We ran PBE+D3(BJ) on ordered Ga0.5Al0.5As (space group P3m1) ((0001) biaxial strain, ε = -1.6%) and found that its energy relative to the unstrained cell is 6.328 meV/atom and its mean in-plane stress, positive in tension is -2.776 GPa.
We ran vdW-DF-C09 on CdPbSSe (space group R3m) (+3% (0001) biaxial strain, out-of-plane dimension fixed) and found that its hole mass (harmonic mean over directions) is 0.549 m_e, its energy relative to the unstrained cell is 17.63 meV/atom and its mean in-plane stress, positive in tension is 3.581 GPa.
We ran HSE06 on an isolated sheet of MoTiTe4 (remark: doubtful: this k-mesh is coarse for a metal) and found that its work function is 4.8 eV.
In experiments on unstrained Si3N4 (P63/m), the volume is 10.39 Å³/atom (150 K, diffraction). We ran PBE on β-Si3N4 ((0001) biaxial strain, ε = +1%) and found that its volume is 11 Å³ per atom.
We ran PET-MAD-S 1.6 (machine-learned potential) on Pb2ZrTiO6 (space group P4mm) (-1.2% biaxial strain in the (110) plane) and found that its energy relative to the unstrained cell is 2.668 meV/atom and its mean in-plane stress, positive in tension is -2.666 GPa.
When a sheet of WNbS3Se is calculated with PBE, the density of states within about 0.2 eV of the Fermi level is 0.518 states/eV per atom.
When In3GaSe3S (space group P3m1) is calculated with r2SCAN+rVV10, the volume is 27 Å³ per atom.
We ran EAM (force field) on TiMo (space group Cmmm) (remark: doubtful: it relaxed to a cell whose proportions differ from the given one's by over 8%) and found that its energy relative to the Cmme structure is 9.69 meV/atom.
We ran rVV10 on InBN2 (space group C2/m) and found that its volume is 12 Å³ per atom.
When ScGaO3 (space group P63/mmc) (+2.4% biaxial strain in the (11-20) plane) is calculated with r2SCAN, the energy relative to the unstrained cell is 12.21 meV/atom and the mean in-plane stress, positive in tension is 7.381 GPa.
When an isolated sheet of YLaGeI2 (isotropic in-plane strain of -1.5%) is calculated with PBE, the energy relative to the unstrained cell is 3.782 meV/atom and the mean in-plane stress, positive in tension is -1.224 N/m.
When Ti2HfBaO7 (space group Imma) is calculated with LDA, the mean electron effective mass is 0.94 electron masses.
When NbAs (space group P-6m2) is calculated with WC, the density of states within about 0.2 eV of the Fermi level is 0.205 states/eV per atom and the mean Fermi velocity is 3.298 10⁵ m/s.
We ran PBEsol on NiPd4PtSi3 (space group Pm) and found that its lattice constant a is 6.439 Å, its lattice constant b is 3.372 Å, its lattice constant c is 6.440 Å, its density is 10.35 g/cm³, its mean distance to the nearest neighbour is 2.417 Å and its β of the conventional cell is 118.7 °.
As measured, CoPt (CuAuI type, P4/mmm) has an ordered moment of 1.6 μB (for Co, ordered). We ran PBEsol on L11 CoPt and found that its density of states within about 0.2 eV of the Fermi level is 1.030 states/eV per atom, its mean Fermi velocity is 4.003 10⁵ m/s, its spin polarisation near the Fermi level is -64.30 %, its largest spin moment on one atom is 1.848 μB, its Drude plasma energy (mean over directions) is 6.940 eV and its Drude plasma energy (in the basal plane) is 7.575 eV.
We ran LDA on Hg3SeTe2 (space group P3m1) (remark: without LO-TO splitting) and found that its highest zone-center phonon frequency is 167 cm⁻¹.